DFT results

Calculations on gamma-caesium lead iodide [Pnma, No. 62] with PBE+D3 yield a unit cell dimension a of 9.010 Å, a cell parameter along the b axis of 12.479 Å and a length of lattice vector c of 8.397 Å. When CsPbI3 (Pnma) is measured, a = 8.864, b = 12.484, c = 8.578 Å (295 K, diffraction, on the paper's own axes).

With B3LYP, we obtain for Mn3Al2Si3O12 [Ia-3d] a cell volume per atom of 10.0 Å³ per atom. Experiment gives it a volume of 9.83 Å³/atom (293 K, diffraction).

Calculations on 1T-zirconium(IV) selenide with PBE0 yield a highest zone-centre mode frequency (LO/TO splitting included) of 270 1/cm.

Calculations on cubic As₂Cd₄I₃ [Pa3̄, No. 205] with revPBE+D3 yield a cell volume per atom of 29.9 Å³ per atom. As measured, As2Cd4I3 (Pa-3) has a volume of 30.46 Å³/atom (diffraction).

Calculations on monoclinic gallium monotelluride [C2/m, No. 12] (on the r2SCAN+rVV10 structure) with G0W0@HSE06 yield a calculated minimum vertical gap between the valence and conduction bands of 2.07 eV. As measured, it has a band gap of 1.66 eV (layered, 300 K).

Calculations on spinel zinc thiochromite with HSEsol yield a C33 of 153 GPa, a C44 of 57.3 GPa and a C66 of 57.3 GPa.

Calculations on alpha-yttrium trialuminide with LAK yield a unit cell dimension a of 6.354 Å and a length of lattice vector c of 4.543 Å. Experiment gives it a = 6.276, c = 4.582 Å (Ni3Sn type, single crystal, X-ray diffraction).

Calculations on otavite (CdCO3) [R-3c] with PBE0 yield a calculated energy band gap of 5.43 eV.

With r²SCAN+D3, we obtain for Mo5Ge3 [P63/mcm] a cell volume per atom of 15.0 Å³ per atom.

With revPBE, we obtain for tetragonal Au₂Y [I4/mmm, No. 139] a cell volume per atom of 21.7 Å³ per atom.

With PBEsol, we obtain for cubanite (CuFe2S3) [Pnma] (remark: it relaxed far from the starting structure) a shear modulus of a randomly oriented polycrystal of 30.0 GPa, an aggregate Young's modulus of 78.0 GPa, a polycrystalline Poisson's ratio ν of 0.300, a C11 of 138 GPa, a C12 of 25.2 GPa and a C13 of 43.6 GPa.

With BEEF-vdW, we obtain for tetragonal CeRu₂Si₂ [I4/mmm, No. 139] a C33 of 212 GPa, a C44 of 72.0 GPa and a C66 of 114 GPa. Experimentally, CeRu2Si2 (I4/mmm) has a C33 of 121.5 GPa (tetragonal ThCr2Si2-type, 300 K, elastic constants reported in earlier work).

Calculations on orthorhombic lithium perchlorate [Pnma, No. 62] with r²SCAN yield an enthalpy of formation of -0.65 eV/atom. When it is measured, the formation enthalpy is -381 kJ/mol (298.15 K, evaluated thermochemical table).

With r²SCAN+rVV10, we obtain for α-iron sesquioxide [R3̄c, No. 167] (remark: in its own antiferromagnetic order) a total magnetic moment per atom of 0.00 Bohr magnetons per atom. In experiments on it, the saturation moment per atom is 0.002 μB (α (hematite), in a saturating field, along perpendicular to [111], weak ferromagnetic moment of canted antiferromagnet).

Calculations on hexagonal LaOs₂ [P6₃/mmc, No. 194] with SCAN yield a total magnetic moment per atom of 0.00 Bohr magnetons per atom.

Calculations on hexagonal AuGeY [P6₃mc, No. 186] with PBE0 yield a cell volume per atom of 20.8 Å³ per atom. Experimentally, it has a volume of 20.52 Å³/atom (diffraction).